DFT results

* VTiGe₂Si₂ (F222, orthorhombic): AM05 density of states within about 0.2 eV of the Fermi level 0.346 states/eV per atom
* RuZrPb₂O₆ (P4/mmm, tetragonal): DFT-LDA density of states within about 0.2 eV of the Fermi level 0.491 states/eV per atom
* Au2BiAsO8 (C2): GGA-PBE lattice constant a 8.468 Å, lattice constant b 7.280 Å, lattice constant c 6.746 Å, density 6.456 g/cm³, mean distance to the nearest neighbour 1.919 Å, β of the conventional cell 94.61 °
* HfSiSe (P4/nmm): GGA-PBE (remark: doubtful) elastic constant C44 87.66 GPa, Poisson's ratio (Hill average) 0.259, longitudinal speed of sound in a polycrystal 4.722 km/s, transverse speed of sound in a polycrystal 2.693 km/s, elastic Debye temperature 338.5 K
* GaIn₃Se₂S₂ (R3m, rhombohedral): rev-vdW-DF2 hole mass (harmonic mean over directions) 0.252 m_e
* NaBaSnBiO6 (F-43m): TPSS (remark: doubtful: it includes the strain energy of another functional's geometry) energy of formation -1.68 eV per atom
* Ge₂Ga₂Te₅ (P3̄m1, trigonal): rVV10 (remark: doubtful: the cell is unstable against strain in DFT) elastic constant C11 31.95 GPa, elastic constant C12 59.02 GPa, elastic constant C13 26.45 GPa, elastic constant C33 43.16 GPa, elastic constant C44 -29.09 GPa
* HgTe (P6₄22, hexagonal): MACE-MPA-0 (machine-learned potential) (remark: without LO-TO splitting) top optical phonon 124 cm⁻¹ [experimental value: HgTe (zinc blende, F-43m): highest zone-centre phonon = 116 cm⁻¹ (film, 1.5 K, resonant Raman scattering)]
* nitratine (NaNO₃) (R3̄c, rhombohedral), under biaxial strain of -1.5% in the (112̄0) plane: PET-OMAD-S (machine-learned potential) volume 12.2 Å³ per atom [experimental value: unstrained NaNO3 (R-3c): volume = 12.50 Å³/atom (diffraction)]
* CoFeO₂ (P3̄m1, trigonal): GGA-PBE (remark: doubtful: it includes the strain energy of another functional's geometry) energy of formation -0.68 eV per atom
* Ta₂LiKO₆ (Pmm2, orthorhombic): GGA-PBEsol (remark: doubtful) hole mass (harmonic mean over directions) 1.669 m_e
* Ga4PAsSb2 (Cm), -1.6% biaxial strain in the (001) plane: GGA-PBEsol lattice constant a 13.42 Å, lattice constant b 4.061 Å, lattice constant c 7.212 Å, density 5.382 g/cm³, mean distance to the nearest neighbour 2.444 Å, shortest distance from As to its first shell of neighbours 2.439 Å
* Ta₃TiO₈ (P2/m, monoclinic): HSE largest spin moment on one atom 0.472 μB
* ZrBaSe₃ (Pnma, orthorhombic): r²SCAN energy of formation -1.95 eV per atom
* GaIn₃Se₃S (P3m1, trigonal), under biaxial strain of -2.4% in the (0001) plane: PET-OMAD-S+D3(BJ) (machine-learned potential) volume 24.7 Å³ per atom
* MgSiN₂ (P3m1, trigonal), +1.5% equibiaxial strain in (0001), other strain components zero: RPBE energy relative to the unstrained cell 5.461 meV/atom, mean in-plane stress, positive in tension 5.154 GPa
* NaAsSeTe (P3m1): HSE06@PBE calculated band gap 0.86 eV
* Li7TaO6 (R3): HSE06@PBE calculated smallest direct gap 6.651 eV
* Al₄Pt (Ccce, orthorhombic): GGA-PBEsol (remark: without LO-TO splitting) top optical phonon 366 cm⁻¹
* matlockite-type SrFCl: r²SCAN melting point 1173 K [experimental value: melting point = 1235 K (PbFCl type)]
* GePb₃C₆ (R3m, rhombohedral): DFT-LDA energy of formation 1.15 eV per atom
* BaPt5 (P6/mmm), -1.5% biaxial strain in the (0001) plane: GGA-PBE density of states within about 0.2 eV of the Fermi level 0.646 states/eV per atom, energy relative to the unstrained cell 6.445 meV/atom, mean in-plane stress, positive in tension -3.454 GPa
* InNaO₂ (P4mm, tetragonal): SevenNet-l3i5 (machine-learned potential) energy of formation -1.20 eV per atom
* NbTaS₂Se₂, freestanding sheet, uniaxially strained by +2% along a shortest lattice vector: GGA-PBEsol transverse strain in the plane -0.371 %